CaNi2Zn3 [P6/mmm] by r²SCAN -> a-axis length 8.943 Å, length of lattice vector c 4.001 Å [experiment: a = 8.981, c = 4.066 Å (single crystal, 298 K, single-crystal X-ray diffraction)]
Ti3W3Al2C4 [P3m1], neutral C vacancy (site 4 of 4), 48-atom cell by HSE -> density of states within about 0.4 eV of the Fermi energy 0.385 states/eV per atom
CsO2Cl [Cmcm, no. 63], (1 0 0) facet, 6.5 Å thick film by GGA-PBEsol -> ionization potential 4.55 eV
Zr2RuGe2 [P4/mbm, no. 127], (1 0 0) facet, 12.9 Å thick film by r²SCAN -> density of states within about 0.2 eV of the Fermi energy 0.597 states/eV per atom
Cu2GaBSe4 [Ama2, no. 40] by PET-MAD-S 1.6 (machine-learned potential) -> E_form -0.34 eV per atom
Zr5Ti2N7 [R-3m, no. 166], W(Ti), 16.7% W substitution by r²SCAN -> density of states within about 0.4 eV of the Fermi energy 0.357 states/eV per atom
LaRh4Sn6 [I-42m], (001) surface, 9.6 Å film by GGA-PBEsol -> density of states within about 0.2 eV of the Fermi energy 0.522 states/eV per atom
CaMgIn [P31m, no. 157], neutral V(In) (next to 3 Ca and 6 Mg), 27-atom supercell, elemental reference states by GGA-PBEsol -> ΔEf 1.33 eV